Formula  Space group  Case  Theory  Result  expt.
Al2Sc6N  Fm-3m, #225  compare: mixture  DFT (LDA)  DFT-LDA atomic volume 18.17 Å3/atom; LDA formation energy -0.801 eV/atom; LDA max. site moment 0.00 μB  -
RhTiAs  Pnma, #62  compare: structure  DFT (LDA)  DFT-LDA atomic volume 14.33 Å3/atom; LDA formation energy -0.953 eV/atom  volume 14.88 Å³/atom (diffraction)